{"formula": "InCu", "sg": "P63/mmc", "xc": "DFT (PBEsol)", "atomic volume [Å^3/atom]": 18.3}
{"formula": "K2RbOBr", "sg": "P4/mmm", "xc": "MACE-MPA-0 (machine-learned potential)", "atomic volume [Å^3/atom]": 31.2}
{"formula": "Y₃In₃ZrTe₈", "sg": "R3̄m", "xc": "DFT (PBEsol)", "atomic volume [Å^3/atom]": 32.8}
{"formula": "Cu2HgSnS2Se2", "sg": "C2", "xc": "HISS", "atomic volume [Å^3/atom]": 22.8}
{"formula": "Ti5W4", "sg": "P-3m1", "xc": "PET-MAD-S 1.6 (machine-learned potential)", "atomic volume [Å^3/atom]": 16.2}
{"formula": "Al₅C₃N", "sg": "P6₃mc", "case": "+0.5% uniaxial strain along [11-20]", "xc": "PET-OMAD-S (machine-learned potential)", "atomic volume [Å^3/atom]": 11.4, "measured": "unstrained Al5C3N (P63mc): volume 11.22 Å³/atom (diffraction)"}
{"formula": "layered hexagonal MgMoN₂", "case": "-4.5% biaxial strain in the (10-10) plane", "xc": "DFT (PBEsol)", "atomic volume [Å^3/atom]": 8.9, "measured": "unstrained MgMoN2 (P63/mmc): volume 9.68 Å³/atom (298 K, diffraction)"}
{"formula": "CsH₂N", "sg": "P2₁/m", "xc": "AM05", "atomic volume [Å^3/atom]": 19.0}
{"formula": "PtPdSi", "sg": "P4/nmm", "xc": "r²SCAN-L", "atomic volume [Å^3/atom]": 14.9}
{"formula": "Zr6AlGa2C3", "sg": "C2/m", "xc": "HSE03", "atomic volume [Å^3/atom]": 17.0}
{"formula": "WAl3", "sg": "P4/mmm", "xc": "r2SCAN meta-GGA", "atomic volume [Å^3/atom]": 15.5}
{"formula": "Ti₂V₃Fe", "sg": "R3̄m", "xc": "MACE-MPA-0 (machine-learned potential)", "remark": "doubtful: it relaxed to a cell whose proportions differ from the given one's by over 8%", "atomic volume [Å^3/atom]": 14.3}
{"formula": "Cd₂Zn₃S₂Te₃", "sg": "R3m", "case": "at 1.5 GPa", "xc": "DFT-LDA", "atomic volume [Å^3/atom]": 24.9}
{"formula": "Ir₂ZnGa", "sg": "P4/mmm", "xc": "r²SCAN+SOC", "atomic volume [Å^3/atom]": 13.6}
{"formula": "Sr2CrTaO6", "sg": "I4/m", "xc": "r2SCAN meta-GGA", "remark": "not the ground state", "atomic volume [Å^3/atom]": 12.2}
{"formula": "Mg₂TiGeSe₆", "sg": "R3", "xc": "vdW-DF-cx", "atomic volume [Å^3/atom]": 23.0}